- rhombohedral CaNi$_{4}$In$_{2}$Sn (R$\bar{3}$m): PBEsol mass per unit volume 7.793 g/cm^3, average nearest-neighbor distance 2.594 Å, unit-cell parameter a 4.345 Å, lattice parameter c 24.37 Å, average distance from the Ni site to its first coordination shell 2.879 Å
- triclinic Pb$_{3}$AsO$_{4}$F$_{3}$ (P1): HSEsol calculated bandgap 4.90 eV
- monoclinic Ag$_{2}$Li$_{2}$MoO$_{4}$ (C2/m): CHGNet 0.3.0 (machine-learned potential) (remark: doubtful: it relaxed to a cell whose proportions differ from the given one's by over 8%; without LO-TO splitting) highest phonon wavenumber at q = 0 (without LO–TO splitting) 542 1/cm
- tetragonal ordered Sn$_{0.8}$Ge$_{0.2}$Te (I4/mmm), +1.5% [001] uniaxial strain: HSE06 calculated smallest direct gap 0.311 eV
- monoclinic ordered ZnS$_{0.75}$Te$_{0.125}$Se$_{0.125}$ (Pm): r²SCAN mass per unit volume 4.562 g/cm^3, average nearest-neighbor distance 2.353 Å, unit-cell parameter a 6.753 Å, lattice constant b 3.898 Å, lattice parameter c 12.95 Å, conventional unit-cell parameter β 100.0 °
- orthorhombic W$_{3}$TaS$_{6}$Te$_{2}$ (Imm2): HSE06+D3(BJ) electronic DOS in a window of about ±0.4 eV centered on the Fermi energy 0.207 states/eV per atom
- orthorhombic AuAlO$_{2}$ (Pna2$_{1}$), constrained to the AgAlO$_{2}$ lattice: HSE06 average nearest-neighbor distance 1.866 Å, mean bond length between the Au site and its 4 nearest neighbours 2.495 Å
- monoclinic NiBiF$_{5}$ (C2/c), 90-degree spiral spin configuration: LDA+U net spin moment 0.00 μB per atom
- Cs2Na2HfSe4 (C222): AM05 calculated bandgap 2.65 eV
- rhombohedral CdAl$_{4}$P$_{4}$S (R3m): r²SCAN directionally averaged hole effective mass (harmonic mean) 0.438 mₑ
- cubic MgNi$_{2}$ (Fd$\bar{3}$m): SCAN+rVV10 E$_{f}$ -0.20 eV per atom [experimental value: MgNi2 (P63/mmc): formation enthalpy = -55.3 kJ/mol, or -0.191 eV per atom (by calorimetry)]
- rock-salt CaO (Fm-3m): rigid-ion Morse (force field) volume per atom 13.6 Å³/atom [experimental value: volume = 13.92 Å³/atom (298 K, diffraction)]
- cubic NiSn (Pm$\bar{3}$m): PBEsol volume per atom 15.7 Å³/atom [experimental value: NiSn (P63/mmc): volume = 18.18 Å³/atom (diffraction)]
- tetragonal Sr$_{2}$PtCoSi$_{2}$ (P$\bar{4}$m2), +0.8% isotropic strain within the (001) plane: OFR2 volume per atom 23.2 Å³/atom
- tetragonal VCo$_{6}$Ge (P4/mmm), -1% isotropic strain within the (001) plane: PBEsol electronic DOS in a window of about ±0.2 eV centered on the Fermi energy 1.209 states/eV per atom, spin polarization ratio near the Fermi energy -48.74 %, maximum local spin moment 1.419 μB, strain energy 1.472 meV per atom, mean in-plane stress (negative in compression) -2.224 GPa
- β-tridymite SiO2 (P63/mmc), +3.6% shear strain between [1-100] and [0001]: r²SCAN strain energy 3.361 meV per atom, shearing stress 1.773 GPa
- trigonal NbRe$_{2}$Se$_{2}$Te$_{4}$ (P3m1): rVV10 E$_{f}$ -0.08 eV per atom
- tetragonal TiRh, [100]–[001] shear strain: +1.5%: mBEEF calculated bandgap 0.00 eV [experimental value: unstrained TiRh (phase not stated): band gap = 0 eV (a metal, no gap)]
- Cu3Fe2Co (Pm): PBEsol minimum distance from Fe to its nearest neighbors 2.426 Å, maximum distance from Fe to its first-shell neighbors 2.645 Å
- Mo$_{2}$GaC MAX phase (P6$_{3}$/mmc): MS0 electronic DOS in a window of about ±0.2 eV centered on the Fermi energy 0.528 states/eV per atom
- cubic Cs₂KYBr₆ (#225), (001) in-plane biaxial strain of +2.4%: r2SCAN-L (remark: doubtful) m$_{e}$* 1.69 mₑ
- monoclinic Ge$_{6}$Si$_{5}$C$_{5}$ (Cm), under 2 GPa pressure: PBEsol volume per atom 14.3 Å³/atom
- orthorhombic ordered Sn$_{0.25}$Ge$_{0.5}$Si$_{0.25}$O$_{2}$ (Cmmm), uniaxial ε_[010] = +1.6%, ε$_{⊥}$ = 0: LDA directionally averaged hole effective mass (harmonic mean) 1.405 mₑ
- monoclinic TiTaV$_{2}$C$_{4}$ (C2/m), constrained to the HfTaV$_{2}$C$_{4}$ lattice: r²SCAN average nearest-neighbor distance 2.136 Å, mean bond length between the Ti site and its 6 nearest neighbours 2.199 Å